Within r²SCAN, alpha-MgSO4 (under uniaxial strain of -1.5% in the [010] direction) is found to have a unit cell dimension a of 5.186 Å, a cell length b of 7.757 Å, a unit-cell parameter c of 6.445 Å, a calculated density of 3.084 g/cm^3, a mean NN distance of 1.555 Å and a minimum first-shell coordination distance d_min of Mg of 1.992 Å. In experiments on MgSO4 (Cmcm), a = 5.175, b = 7.876, c = 6.495 Å (300 K, diffraction, on the paper's own axes). In experiments on unstrained MgSO4 (Cmcm), the density is 2.93 g/cm³. chalcopyrite AgGaS2 ((001) biaxial strain, ε = +1%) was studied in GGA-PBE, where its unit cell dimension a equals 5.842 Å, its unit-cell parameter c equals 10.53 Å, its calculated density equals 4.467 g/cm^3, its mean NN distance equals 2.395 Å, its minimum first-shell coordination distance d_min of Ga equals 2.334 Å and its first-shell Ga bond distance (max.) equals 2.334 Å. In experiments on unstrained AgGaS2 (I-42d), a = 5.757 Å. In experiments on unstrained AgGaS2 (chalcopyrite, I-42d), the density is 4.72 g/cm³ (X-ray). Fe6TeSe5 in R3 (pressurized to 8 GPa) was studied in GGA-PBE, where its unit cell dimension a equals 6.176 Å, its calculated density equals 7.473 g/cm^3, its mean NN distance equals 2.417 Å and its ΔV/V_0 equals -10.75 %. wurtzite LiCl (pressurized to 3 GPa) was studied in GGA-PBE, where its unit cell dimension a equals 3.802 Å, its unit-cell parameter c equals 6.052 Å, its calculated density equals 1.858 g/cm^3, its mean NN distance equals 2.307 Å, its minimum first-shell coordination distance d_min of Cl equals 2.307 Å and its first-shell Cl bond distance (max.) equals 2.315 Å. Measurements on LiCl (Fm-3m) at ambient pressure find a density of 2.1 g/cm³ (298 K). Measurements on LiCl (P63mc) find a = 3.852, c = 6.118 Å (film, 223 K, powder X-ray diffraction). Within GGA-PBEsol, Mn5O8 in C2/m is found to have a unit cell dimension a of 9.581 Å, a cell length b of 5.661 Å, a unit-cell parameter c of 4.859 Å, a calculated density of 5.141 g/cm^3, a mean NN distance of 1.886 Å and a cell angle beta (conventional cell) of 99.25 °. Measurements on it find a = 10.372, b = 5.733, c = 4.86 Å (298 K, neutron powder diffraction, on the paper's own axes) and a density of 4.85 g/cm³ (monoclinic, 293 K). In3AsSb2 in P3m1 was studied in GGA-PBEsol, where its unit cell dimension a equals 4.512 Å, its unit-cell parameter c equals 11.06 Å, its calculated density equals 5.646 g/cm^3 and its mean NN distance equals 2.728 Å. Within GGA-PBEsol, ordered Sn0.4Si0.6 in Imm2 is found to have a unit cell dimension a of 4.121 Å, a cell length b of 20.78 Å, a unit-cell parameter c of 5.900 Å, a calculated density of 4.230 g/cm^3, a mean NN distance of 2.455 Å and a minimum first-shell coordination distance d_min of Si of 2.346 Å. Within GGA-PBEsol, VWMoSi6 in Fmm2 is found to have a unit cell dimension a of 4.490 Å, a cell length b of 7.803 Å, a unit-cell parameter c of 13.46 Å, a calculated density of 7.035 g/cm^3 and a mean NN distance of 2.568 Å. PbZr3O4F6 in Fm-3m (pressurized to 12 GPa) was studied in GGA-PBEsol, where its unit cell dimension a equals 10.68 Å, its calculated density equals 7.184 g/cm^3 and its mean NN distance equals 2.139 Å. Within GGA-PBE, ordered Ge0.25Si0.75C in P3m1 (pressurized to 5 GPa) is found to have a unit cell dimension a of 3.106 Å, a unit-cell parameter c of 10.44 Å, a calculated density of 3.903 g/cm^3, a mean NN distance of 1.824 Å, a minimum first-shell coordination distance d_min of Si of 1.867 Å and a first-shell Si bond distance (max.) of 1.909 Å. Within LDA, HfTaCN in R3m is found to have a unit cell dimension a of 3.146 Å, a unit-cell parameter c of 15.47 Å, a calculated density of 14.48 g/cm^3 and a mean NN distance of 2.209 Å. Within GGA-PBEsol, MoSiC2 in P3m1 is found to have a unit cell dimension a of 3.097 Å, a unit-cell parameter c of 10.99 Å, a calculated density of 5.388 g/cm^3, a mean NN distance of 1.926 Å, a minimum first-shell coordination distance d_min of C of 1.882 Å and a first-shell C bond distance (max.) of 2.101 Å. Within GGA-PBE, ordered Ba0.5Ca0.5BiSb in Cm is found to have a unit cell dimension a of 10.33 Å, a cell length b of 4.322 Å, a unit-cell parameter c of 10.03 Å, a calculated density of 6.493 g/cm^3, a mean NN distance of 3.242 Å and a cell angle beta (conventional cell) of 106.7 °. Within GGA-PBE, HfZr2O6 in P-3m1 (pressurized to 2 GPa) is found to have a unit cell dimension a of 3.602 Å, a unit-cell parameter c of 8.825 Å, a calculated density of 7.652 g/cm^3, a mean NN distance of 2.201 Å, a minimum first-shell coordination distance d_min of Zr of 2.207 Å and a first-shell Zr bond distance (max.) of 2.215 Å. Within rev-vdW-DF2, SnPbSeTe in Pmn2_1 (pressurized to 1.5 GPa) is found to have a unit cell dimension a of 4.397 Å, a cell length b of 11.94 Å, a unit-cell parameter c of 4.518 Å, a calculated density of 7.455 g/cm^3, a mean NN distance of 2.912 Å and a minimum first-shell coordination distance d_min of Sn of 2.758 Å. TiRuO4 in P2_1/c (pressurized to 2.5 GPa) was studied in GGA-PBEsol, where its unit cell dimension a equals 4.830 Å, its cell length b equals 4.814 Å, its unit-cell parameter c equals 4.858 Å, its calculated density equals 6.262 g/cm^3, its mean NN distance equals 1.960 Å and its minimum first-shell coordination distance d_min of Ti equals 1.960 Å.